Simulation summary

DFT (LDA) predicts that LiCoF4 (Cmmm) (remark: not the ground state) has a largest spin moment on one atom of 2.700 μB. In experiments on LiCoF4 (P21/c), the ordered moment is 3.62 μB (for Co, 2 K, neutron powder diffraction).

SOGGA predicts that VTiTaO6 (P42nm) has a largest spin moment on one atom of 1.562 μB.

TASK predicts that CsCrSb2S7 (C2) (uud spin arrangement) has a largest spin moment on one atom of 2.949 μB.

rev-vdW-DF2 predicts that Ca2MnI6 (P-31m) (at 2 GPa) has a largest spin moment on one atom of 4.318 μB, a magnetocrystalline anisotropy (positive for an easy axis) of -0.012 meV/atom, a magnetocrystalline anisotropy per volume (positive for an easy axis) of -0.054 MJ/m³ and an orbital moment of the most magnetic element of 0.028 μB.

DFT-r2SCAN gives C8H28F10N4O2Ti2 (P21/c) (at p = 2.5 GPa) (remark: not the ground state) a largest spin moment on one atom of 0.704 μB.

DFT-r2SCAN gives MnV5B8 (C2) ((100) biaxial strain, ε = -1.5%) (remark: doubtful) a largest spin moment on one atom of 2.145 μB.

DFT-PBEsol predicts that Li2MnTeO6 (R3) (FM configuration) has a largest spin moment on one atom of 2.650 μB.

PBEsol+SOC predicts that C18H19Cl2FeN6O3S2 (Cc) has a largest spin moment on one atom of 0.875 μB and a largest orbital moment on one atom, in size of 0.114 μB.